First-principles data

Calculations on EuOH (R-3m, no. 166) (biaxially strained by -4.5% in the (0001) plane) with PBEsol yield a cell volume per atom of 12 Å3/atom.

Calculations on CaLaNi2Si4 (Amm2, no. 38) (6 GPa) with PET-MAD-S 1.6 (machine-learned potential) yield a cell volume per atom of 16 Å3/atom.

Calculations on Ta4NiCo (I422, no. 97) (+0.5% uniaxial strain parallel to [001]) with LDA yield a cell volume per atom of 15 Å3/atom.

Calculations on PdSe2Br6 (P-1) (at 4 GPa) with optB88-vdW (remark: doubtful: it relaxed to a cell whose proportions differ from the given one's by over 8%) yield a cell volume per atom of 25 Å3/atom.

Calculations on VNi2Al (Fm-3m, no. 225) with HSE06 yield a cell volume per atom of 12 Å3/atom.

Calculations on NaSr2AcTe4 (P2/m) with MS-B86bl yield a cell volume per atom of 38 Å3/atom.

Calculations on Ba3Ti2O7 (Fmm2, no. 42) (-1.5% uniaxial strain parallel to [010]) with r2SCAN+D3(BJ)+SOC yield a cell volume per atom of 14 Å3/atom.

Calculations on Li2MgHgBi2 (P-4m2) with LDA yield a cell volume per atom of 25 Å3/atom.

In the lab, LaNi2Si (R-3m) shows a volume of 17.63 Å³/atom (293 K, diffraction). Calculations on LaNi2Si (R-3m, no. 166) with PBEsol yield a cell volume per atom of 17 Å3/atom.

With rev-vdW-DF2, we obtain for AtI3 (Cmc21, no. 36) a cell volume per atom of 46 Å3/atom.

With r²SCAN, we obtain for Cu2CdSnSSe3 (Cm, no. 8) (+3% uniaxial strain parallel to [010]) a cell volume per atom of 24 Å3/atom.

With AM05, we obtain for LaSr4 (R-3m) a cell volume per atom of 46 Å3/atom.

With PBEsol, we obtain for Ca2La4Mn2ON (I4/mmm, no. 139) a cell volume per atom of 24 Å3/atom.

With BEEF-vdW, we obtain for TaNb3Ni2 (Amm2) (-0.8% biaxial strain in the (100) plane) a cell volume per atom of 16 Å3/atom.

With r2SCAN+SOC, we obtain for TaW4N5 (Amm2) a cell volume per atom of 10 Å3/atom.

Calculations on HfSc2Cu3Al6 (C2/m, no. 12) with optPBE-vdW yield a cell volume per atom of 16 Å3/atom.

Calculations on BaMnSb (P4/nmm, no. 129) with PBEsol (remark: not the ground state) yield a cell volume per atom of 28 Å3/atom.

With SevenNet-0 (machine-learned potential), we obtain for MnCo (Pm-3m) a cell volume per atom of 11 Å3/atom.

With PET-MAD-S 1.6 (machine-learned potential), we obtain for CdGa2SnAs4 (I-42m, no. 121) a cell volume per atom of 26 Å3/atom.

With PBEsol, we obtain for half-Heusler TaFeSb (F-43m) (+0.8% biaxial strain in the (111) plane) a cell volume per atom of 17 Å3/atom.

In experiments on unstrained SiC (6-layer polytype, P63mc), the volume is 10.36 Å³/atom (diffraction). With PBEsol, we obtain for 6H-carborundum (P63mc, no. 186) (biaxially strained by +1% in the (11-20) plane) a cell volume per atom of 11 Å3/atom.

With r2SCAN+rVV10, we obtain for ScAgCuSn (F-43m, no. 216) a cell volume per atom of 18 Å3/atom.

Calculations on SbNO (P-4, no. 81) with PBEsol yield a cell volume per atom of 19 Å3/atom.

As measured, unstrained CoGa (Pm-3m) has a volume of 11.98 Å³/atom (diffraction). Calculations on B2 CoGa (Pm-3m) (+1% biaxial strain in the (111) plane) with MACE-MPA-0 (machine-learned potential) yield a cell volume per atom of 12 Å3/atom.